Cu1 Ge1 Ti6 (space group Pm3̄, cubic) | isotropic Eliashberg theory in r2SCAN | superconducting temperature by isotropic Eliashberg theory in r2SCAN 0.0 K
cubic BaSnO3 (space group Pm-3m) | DD-r2SCANH with spin-orbit coupling | theoretical band gap 3.67 eV; vs measured: band gap 2.99 eV (cubic perovskite, single crystal, 298 K, indirect, melt-grown, undoped, optical absorption)
B2 F2 O3 Pb1 (space group P31m, trigonal) | HSE06 | theoretical band gap 6.81 eV
CdInGaS4 (space group R3m) | r2SCAN+rVV10 | formation energy -0.74 eV/atom
Al1 Rb1 Si1 Te4 (space group I222, orthorhombic) | DD-r2SCANH with spin-orbit coupling | excess of the least direct gap over the band gap by DD-r2SCANH 0.00 eV
Be1 Te2 Ti6 (space group P6̄2m, hexagonal) | r2SCAN | phonon-limited resistivity at 300 K along the best direction in r2SCAN 97.37 μΩ cm
Al1 La3 (space group Pm3̄m, cubic) | isotropic Eliashberg theory in PBEsol | superconducting temperature by isotropic Eliashberg theory 10.4 K; vs measured: superconducting temperature 6.06 K (roughly, by heat capacity, on a single crystal)
Ni1 O2 Zn1 (space group Fd3̄m, cubic) | r2SCAN+U | density 6.86 g/cm³
Ba3 Lu1 O9 Sb2 (space group Immm, orthorhombic) | PBE0 | formation energy -2.53 eV/atom
Ag2 Br6 Zr1 (space group C2/m, monoclinic) | r2SCAN+rVV10 | formation energy -1.03 eV/atom
As1 Sb1 Si1 Zn1 (space group Cc, monoclinic) | r2SCAN | net magnetic moment 0.00 μB/atom
Bi2 Li3 Nd1 (space group P3̄m1, trigonal) | PBEsol, at 300 K with vibrations | volume at 300 K with vibrations by PBEsol 23.38 Å³ per atom; vs measured: volume 23.26 Å³/atom (200 K, diffraction)
BaZnAsH (space group P3m1) | G0W0 with spin-orbit coupling | theoretical band gap 1.90 eV
Lu1 O4 Sb1 (space group I4₁/a, tetragonal) | r2SCAN | formation energy -2.54 eV/atom
cesium triborate (space group P2₁2₁2₁, orthorhombic) | r2SCAN | formation energy -2.59 eV/atom
K1 N1 O2 W1 (space group C2/c, monoclinic) | r2SCAN+rVV10 | formation energy -1.78 eV/atom